Calculated properties

r²SCAN run on Ga2B3P5 (Imm2) finished: bulk modulus B0 = 125 GPa
r2SCAN+D3(BJ)-ATM run on CsMg2GaSe4 (I-42m) finished: conduction-band effective mass = 0.21 mₑ
r²SCAN run on MoIrZn (#99) finished: electrical resistivity at 300 K = 17.6 μΩ·cm
HSE run on Co₂HfSi₂ (#139), +1.2% shear strain between [100] and [001] (remark: without LO-TO splitting) finished: highest phonon wavenumber at q = 0 (without LO–TO splitting) = 534 cm-1
HISS run on Cd₂Sn₂PSb₃ (#5) finished: calculated electronic band gap = 0.69 eV
GGA-PBEsol run on Ca4N2HCl (R-3m) finished: calculated electronic band gap = 2.17 eV
r²SCAN run on Ti₃ZnO (#194) finished: density = 5.495 g/cm³, average nearest-neighbor distance ⟨dNN⟩ = 2.230 angstrom, unit-cell parameter a = 5.709 angstrom, c = 4.818 angstrom, avg. NN distance at the O site (6 neighbors) = 2.074 angstrom
MACE-MPA-0 (machine-learned potential) run on Zr₄C₂SSe (#187) finished: Hill shear modulus = 99.18 GPa, Hill Young's modulus EH = 247.1 GPa, C11 = 291.9 GPa, C12 = 90.16 GPa, C13 = 103.1 GPa, C33 = 281.9 GPa
r²SCAN run on Sc5GaN6 (Cm) finished: orientationally averaged electronic relative permittivity εr,∞ = 6.062, long-wavelength refractive index n∞ averaged over polarisation directions = 2.462
MACE-MPA-0+D3(BJ) (machine-learned potential) run on Mg₄Pb₂Se₅S (#12) finished: formation energy from the elements = -1.07 eV atom⁻¹
GW (G0W0 from HSE06) run on AuAlS₂ (#15) finished: calculated minimum direct band gap = 2.146 eV
G0W0+BSE run on PbCdBr₂I₂ (#12), +1.12% shear strain between [010] and [001] finished: ground-state direct-exciton binding energy = 0.696 eV, n at 589 nm including e–h interaction = 2.275
HSE run on TlPbGaH₆ (#156) finished: volume = 14.7 A^3/atom
r²SCAN run on Rb₂MgC₂O₆ (#166) finished: volume = 13.1 A^3/atom
PET-OMat-S (machine-learned potential) run on Al₂In₂PAsSb₂ (#42), +1% uniaxial strain along [100] finished: lowest ω_opt(Γ) (< 0 if imaginary) = 59.22 cm-1
PET-MAD-S 1.6 (machine-learned potential) run on Mg2LiGaS4 (I-42m) finished: C44 = 31.71 GPa, ν (Hill average) = 0.319, polycrystalline P-wave velocity = 5.668 km s⁻¹, S-wave velocity of the polycrystalline material = 2.920 km s⁻¹, Debye temperature from elastic constants = 350.3 K
r²SCAN run on LaFe₂Ge₂ (#139), -0.8% uniaxial strain along [100] finished: lowest ω_opt(Γ) (< 0 if imaginary) = 108.1 cm-1
r²SCAN run on SrC₂-II finished: unit-cell parameter a = 7.041 angstrom, unit-cell edge length b = 4.458 angstrom, density = 3.207 g/cm³, average nearest-neighbor distance ⟨dNN⟩ = 1.754 angstrom, mean separation ⟨d⟩ between strontium and its 8 closest neighbors = 2.877 angstrom; vs experiment: a = 7.045, b = 4.468, c = 7.684 Å (powder X-ray diffraction, on the paper's own axes); SrC2 (I4/mmm): density = 3.19 g/cm³ (pycnometry)
r²SCAN run on LiCd₂GaS₄ (#121), +1.5% biaxial strain in the (001) plane (remark: without LO-TO splitting) finished: highest phonon wavenumber at q = 0 (without LO–TO splitting) = 339 cm-1
LDA run on SrAl₂S₄ (#97) finished: calculated minimum direct band gap = 3.736 eV
rigid-ion Morse (force field) run on Al2Sn2Si2O11 (P-1) (remark: doubtful: it includes the strain energy of another functional's geometry) finished: excess enthalpy over a mechanical mixture of P1̄ Al₂Si₄O₁₁ and P1̄ Al₂Sn₄O₁₁ = 292.6 meV/atom
r2SCAN+D3(BJ) run on SrCaSn2O6 (Imm2) finished: lowest ω_opt(Γ) (< 0 if imaginary) = 16.24 cm-1, orientationally averaged electronic relative permittivity εr,∞ = 3.922, long-wavelength refractive index n∞ averaged over polarisation directions = 1.980
DD-RSH-CAM run on NbOCl₂Br (#12) finished: calculated minimum direct band gap = 4.049 eV
GGA-PBEsol run on Ca₄CuZn (#123), on the lattice of Ca4AuZn finished: mean density of states in a window of roughly ±0.2 eV centred on EF = 0.957 states/eV per atom, direction-averaged Drude plasma frequency = 4.181 eV, bare in-plane plasma frequency ωp,ab = 4.116 eV, c-axis Drude plasma frequency = 4.309 eV, product of resistivity and electron mean free path, averaged over directions = 14.73 10⁻¹⁶ Ω m², resistivity–mean free path product in the basal plane = 14.61 10⁻¹⁶ Ω m²